DFT results

* Ge₂Si₃ (R3m), under biaxial strain of +3% in the (0001) plane: GFN1-xTB (tight binding) (remark: doubtful: the gap is so narrow that the bands may be inverted) hole mass (harmonic mean over directions) 0.307 m_e
* Ti₂SiGeN₄O₂ (P1): DFT (PBEsol) (remark: doubtful) hole mass (harmonic mean over directions) 1.782 m_e
* ZrPtS4 (P2/m), +1.5% uniaxial strain along [010]: PBE+D3(BJ) hole mass (harmonic mean over directions) 0.500 m_e, energy relative to the unstrained cell 1.910 meV/atom, uniaxial stress, positive in tension 2.176 GPa
* CuK₂Sb (Cmcm): DFT (PBEsol) hole mass (harmonic mean over directions) 1.306 m_e
* InY₂N₃ (C2/m): DFT-LDA hole mass (harmonic mean over directions) 0.486 m_e
* YGaN2 (Pmc21): r2SCAN meta-GGA hole mass (harmonic mean over directions) 1.054 m_e
* W3MoO12 (I4mm): r2SCAN+rVV10 (remark: doubtful) hole mass (harmonic mean over directions) 1.643 m_e
* Y₂La₄O₉ (C2/m), under biaxial strain of +2% in the (001) plane: LAK (remark: doubtful) hole mass (harmonic mean over directions) 4.192 m_e
* MoWS₂Se₂ (Pm): DFT-LDA hole mass (harmonic mean over directions) 0.767 m_e
* KLiMn3O6 (C2), at 12 GPa: DFT (PBEsol) (remark: doubtful) hole mass (harmonic mean over directions) 3.529 m_e
* Al₄YN₅ (I4/mmm): DFT (PBEsol) hole mass (harmonic mean over directions) 0.252 m_e, shear modulus (Hill average) 155.6 GPa, Young's modulus (Hill average) 374.7 GPa, elastic constant C11 425.6 GPa, elastic constant C12 48.73 GPa
* GeZr₂O₆ (C2), uniaxial [001] strain of +0.5%: DFT (PBE) (remark: doubtful) hole mass (harmonic mean over directions) 3.640 m_e
* B1 lead selenide, under biaxial strain of +0.8% in the (001) plane: r2SCAN meta-GGA hole mass (harmonic mean over directions) 0.143 m_e, energy relative to the unstrained cell 1.532 meV/atom, mean in-plane stress, positive in tension 1.056 GPa [measured: unstrained PbSe (Fm-3m): hole mass 0.34 m_e (300 K)]
* PbZnCl₆ (R3̄): r2SCAN+D3(BJ) (remark: doubtful) hole mass (harmonic mean over directions) 1.046 m_e
* SiGe₅N₈ (Pm), +2.4% [010] uniaxial strain, lateral dimensions fixed: DFT (PBE) (remark: doubtful) hole mass (harmonic mean over directions) 1.351 m_e, energy relative to the unstrained cell 8.382 meV/atom
* laffittite (HgAgAsS₃), (001)-plane biaxial strain: -4.5%, cell clamped out of plane: DFT-LDA (remark: doubtful) hole mass (harmonic mean over directions) 0.751 m_e
* ZrHfBaSrO₆ (P4/mmm): DFT (PBEsol) (remark: doubtful) hole mass (harmonic mean over directions) 1.203 m_e
* IrTaO₄ (P2₁/c): r2SCAN meta-GGA hole mass (harmonic mean over directions) 1.119 m_e
* defect chalcopyrite cadmium indium telluride, uniaxial [001] strain of +0.8%: DFT (PBE) hole mass (harmonic mean over directions) 0.194 m_e
* CdZnS2 (P3m1), +2.4% biaxial strain in the (10-10) plane: DFT (PBE) hole mass (harmonic mean over directions) 0.475 m_e, energy relative to the unstrained cell 7.626 meV/atom, mean in-plane stress, positive in tension 2.344 GPa
* AlGa₃O₆ (Cm), (100)-plane biaxial strain: +1%, cell clamped out of plane: DFT (PBE) hole mass (harmonic mean over directions) 3.823 m_e, energy relative to the unstrained cell 2.179 meV/atom, mean in-plane stress, positive in tension 3.644 GPa
* HfTiSn2O8 (I-42m): DFT (PBEsol) (remark: doubtful) hole mass (harmonic mean over directions) 4.508 m_e
* AgRb₅Te₃ (P6̄2m), pressurized to 2 GPa: r2SCAN meta-GGA hole mass (harmonic mean over directions) 1.398 m_e
* Tl₃SbS₃ (R3m), +2.25% shear deformation between [0001] and [11̄00]: DFT (PBEsol) hole mass (harmonic mean over directions) 0.332 m_e, energy relative to the unstrained cell 0.350 meV/atom, shear stress 0.197 GPa [measured: unstrained Tl3SbS3 (R3m): hole mass 0.88 m_e (heavy holes, 10 K, from exciton line shapes in wavelength-modulated reflection)]